According to PET-OMat-S (machine-learned potential), Ag<sub>2</sub>HgGeSe<sub>2</sub>Te<sub>2</sub> [P1] (P1 ordered phase, 50% dissimilar pairs) has a bulk modulus of 28 GPa. At the r²SCAN level, ZnCN<sub>2</sub> [I-42d] shows a theoretical band gap of 3.9 eV. In experiments on it, the band gap is 4.32 eV (indirect gap). According to r²SCAN, LaCoPtSi2 [P4/nmm] (on the lattice of LaIrPtSi2) has a mean distance to the nearest neighbour of 2.571 Å and a mean distance from the Co site to its 4 nearest neighbours of 2.365 Å. At the HSE level, Ba<sub>2</sub>Zn<sub>2</sub>GeSn [P-6m2] (under uniaxial strain of -3% in the [0001] direction) shows a density of states within about 0.2 eV of the Fermi level of 0.116 states/eV per atom. According to HSE, RbAgF<sub>6</sub> [R-3m] has a lattice constant a of 7.877 Å, a lattice constant c of 7.665 Å, a density of 3.717 g/cm³ and a mean distance to the nearest neighbour of 2.025 Å. According to rVV10, NiSnBi [R-3m] has a bulk modulus of 54 GPa. At the HSE06+D3 level, C<sub>6</sub>H<sub>2</sub>Ga<sub>2</sub>Cl<sub>2</sub>O<sub>4</sub> [P-1] (uniaxially strained by +1.6% along [100], zero transverse strain) shows a theoretical band gap of 2.1 eV. At the HSE level, Nb<sub>7</sub>Ru [I4/mmm] shows an elastic constant C33 of 308.2 GPa, an elastic constant C44 of 46.15 GPa, a Poisson's ratio (Hill average) of 0.364, a longitudinal speed of sound in a polycrystal of 5.578 km/s, a transverse speed of sound in a polycrystal of 2.578 km/s and an elastic Debye temperature of 335.6 K. According to r²SCAN, ZrNb<sub>6</sub>C<sub>2</sub>N<sub>5</sub> [Imm2] has a density of states within about 0.4 eV of the Fermi level of 0.410 states/eV per atom. At the HSE level, Cd3Mg3S2Se4 [P3m1] (-3% uniaxial strain along [11-20]) shows a theoretical smallest direct gap of 2.127 eV, a hole mass (harmonic mean over directions) of 0.516 m_e, an energy relative to the unstrained cell of 3.929 meV/atom and a uniaxial stress, positive in tension of -1.537 GPa. According to HSE, La4As2SSe2 [C2/m] (+2% uniaxial strain along [010], other dimensions held) has a density of states within about 0.2 eV of the Fermi level of 0.190 states/eV per atom. According to HSE, chalcopyrite CdGeAs<sub>2</sub> (-3.6% (100) biaxial strain, out-of-plane dimension fixed) has a theoretical band gap of 0.9 eV. As measured, unstrained CdGeAs2 (I-42d) has a band gap of 0.53 eV. At the r²SCAN level, Ti3NbMn4 [Fmmm] shows a density of states within about 0.4 eV of the Fermi level of 1.071 states/eV per atom. At the r²SCAN level, CoPt<sub>2</sub>Ni<sub>3</sub>Si<sub>6</sub> [P4mm] shows a formation energy of -0.4 eV per atom. According to GGA-PBEsol, MgLaLuO<sub>4</sub> [Aem2] (external pressure of 6 GPa) (remark: doubtful) has a hole mass (harmonic mean over directions) of 1.771 m_e. At the MACE-MPA-0 (machine-learned potential) level, V<sub>2</sub>TiZr<sub>2</sub>N<sub>5</sub> [R3m] shows an elastic constant C44 of 121.2 GPa, a Poisson's ratio (Hill average) of 0.299, a longitudinal speed of sound in a polycrystal of 7.564 km/s, a transverse speed of sound in a polycrystal of 4.050 km/s and an elastic Debye temperature of 620.1 K.